crystal	symmetry	observed	theory	computed band gap [eV]
half-Heusler TiIrSb	F-43m	optical gap 2.4 eV (diffuse reflectance)	WC	0.82